{"formula": "Ti₃GeC₂ MAX phase", "measured": "a = 3.07, c = 17.76 Å", "xc": "revTPSS", "a [angstrom]": 3.078, "c-axis length [angstrom]": 17.742}
{"formula": "calcite-type cadmium(II) carbonate", "measured": "bulk modulus 97 GPa", "xc": "PBE+D3", "bulk elastic modulus [GPa]": 98}
{"formula": "demicheleite-(I) (bismuth sulfide iodide)", "measured": "volume 29.62 Å³/atom (diffraction)", "xc": "HSE06 hybrid DFT", "remark": "it relaxed far from the starting structure", "average volume per atom [Å³/atom]": 33.8}
{"formula": "lutetium nickel borocarbide", "sg": "I4/mmm", "measured": "Debye temperature 360 K (calorimetric, specific heat)", "xc": "MS2", "longitudinal sound speed [km/s]": 6.04, "transverse sound velocity [km/s]": 3.12, "Debye characteristic temperature [K]": 471}